Calculated properties

When La2ScAlO6 (#148) is calculated with PBEsol, the static dielectric constant is 33.7.
We ran PBEsol on Cu2InAlO4 (R-3m) (remark: doubtful) and found that its static dielectric constant is 9.6.
We ran PBEsol on HfZrTi2O8 (I-4) and found that its static dielectric constant is 32.2.
We ran PBEsol on In4Se3S (Pm) (remark: doubtful) and found that its static dielectric constant is 22.8.
Measurements on S (Fddd) find a static permittivity of 3.9 (aged casting, at 400 MHz). When S (P3121) is calculated with PBE+D3(BJ), the static dielectric constant is 6.1.
When ScAlO3 (#161) is calculated with PBEsol, the static dielectric constant is 15.3.
When double perovskite Cs2AgSbCl6 (#225) is calculated with PBE, the static dielectric constant is 14.8.
We ran PBE on B2TaNbO8 (I-4m2) and found that its static dielectric constant is 16.6.
When InAlO3 (#155) is calculated with PBE, the static dielectric constant is 14.0.
Experimentally, GeO2 (P42/mnm) has a static permittivity of 14.5 (single crystal, in the basal plane, infrared reflectance). When α-quartz GeO2 is calculated with PBEsol, the static dielectric constant is 6.4.
We ran PBEsol on Al2B3N5 (#44) and found that its static dielectric constant is 9.3.
As measured, Ca3P2O8 (α, P21/c) has a static permittivity of 9.1 (ceramic, microwave frequency, sintered 1500 C for 10 min). When gamma-Ca3P2O8 is calculated with PBEsol, the static dielectric constant is 30.9.